HISS run on Mn3Ti9CN2 (space group #164) finished: maximum site-projected spin moment = 4.450 μ_B
HLE17 run on Mn5Pd4 (space group #71) (remark: not the ground state) finished: density of states within about 0.2 eV of the Fermi energy = 0.531 states/eV per atom, DOS spin polarization near EF = -56.18 %, maximum site-projected spin moment = 4.207 μ_B
r²SCAN run on Na2CrO4 (sodium chromate) (space group #148), +1% biaxial (0001) strain at constant perpendicular cell length finished: E_strained − E_unstrained = 0.723 meV per atom, mean biaxial stress (tension positive) = 0.762 GPa
GGA-PBEsol run on CaF2 (space group Fm-3m), +3% biaxial strain in the (110) plane finished: hole conductivity effective mass (directional harmonic mean) = 1.938 m₀, E_strained − E_unstrained = 10.21 meV per atom, mean biaxial stress (tension positive) = 3.937 GPa
r²SCAN run on SnU (space group #166) (remark: doubtful; without LO-TO splitting) finished: highest phonon wavenumber at q = 0 (without LO–TO splitting) = 148 cm⁻¹
r²SCAN+rVV10 run on Cr2La3N6 (space group #139), spin polarization neglected finished: density of states within about 0.4 eV of the Fermi energy = 0.662 states/eV per atom
PBEsol+DMFT run on CsCl-type iron rhodium finished: maximum dynamically screened moment of a d shell in the paramagnetic state = 2.770 μ_B, maximum equal-time d-shell moment = 2.946 μ_B
GFN1-xTB (tight binding) run on Al6P4SbAs (space group #21) (remark: without LO-TO splitting) finished: highest phonon wavenumber at q = 0 (without LO–TO splitting) = 406 cm⁻¹
HSE run on MgNi2Al (space group P63/mmc) finished: lowest zone-center optical phonon frequency (negative if imaginary) = 100.5 cm⁻¹
mBJ run on CaBi2O6 (space group P-31m), -0.5% biaxial strain in the (10-10) plane finished: electron band mass = 0.56 m₀
r²SCAN run on HgLi2SiS2Se2 (space group #5) finished: V/N = 22.6 Å^3/atom
TM run on Fe2USi2 (space group #139), under biaxial strain of +0.75% in the (001) plane (remark: doubtful) finished: E_strained − E_unstrained = 0.198 meV per atom, mean biaxial stress (tension positive) = 1.013 GPa
r²SCAN run on ScY2LaP4 (space group #74), ordered Imma structure with 46% unlike-atom pairs finished: theoretical density = 4.343 g/cm³, ⟨dNN⟩ = 2.824 Å, lattice parameter a = 8.066 Å, cell parameter along the b axis = 8.078 Å, c-axis lattice parameter = 11.40 Å
r²SCAN run on AlAgBaF6 (space group #149), P = 3 GPa (remark: doubtful) finished: hole conductivity effective mass (directional harmonic mean) = 8.045 m₀
WC run on PdBa (space group #62) finished: calculated E_gap = 0.00 eV
r²SCAN run on AuCoBa4 (space group #12), lattice fixed to that of Ba4PtAu (remark: doubtful: the average over energy may be far from the value at the Fermi level itself, and can even change the other way) finished: density of states within about 0.2 eV of the Fermi energy = 0.717 states/eV per atom
GGA-PBEsol run on SnBa2Se2S2 (space group #11) finished: calculated smallest valence-to-conduction band gap at the same k-point = 1.545 eV
PET-OMat-S (machine-learned potential) run on Sc2Rh4SnGe (space group P4/nmm) finished: V/N = 16.0 Å^3/atom
rev-vdW-DF2 run on Ga3Co2 (space group #164), uniaxial strain ∥ [0001]: -1% finished: density of states within about 0.2 eV of the Fermi energy = 0.827 states/eV per atom
HSE06+D3 run on C8H10N2O6 (space group P1) finished: lattice parameter a = 4.847 Å, cell parameter along the b axis = 5.322 Å, c-axis lattice parameter = 9.523 Å, theoretical density = 1.610 g/cm³, ⟨dNN⟩ = 1.100 Å, shortest C–neighbor distance in the first coordination shell = 1.080 Å; vs measured: a = 4.918, b = 5.49, c = 9.532 Å (293 K, X-ray diffraction, on the paper's own axes)
GGA-PBEsol run on Cd4Sb2Se (space group #139), lattice fixed to that of Cd4Sb2S finished: density of states within about 0.2 eV of the Fermi energy = 0.455 states/eV per atom
r²SCAN run on PdFe6Mn (space group #25) finished: V/N = 12.6 Å^3/atom
HSE run on ordered Al2Zr0.5Hf0.5O5 (space group #38) finished: calculated E_gap = 6.57 eV
GGA-PBEsol run on LuAlB2O6 (space group R-3) finished: heat of formation = -2.99 eV/atom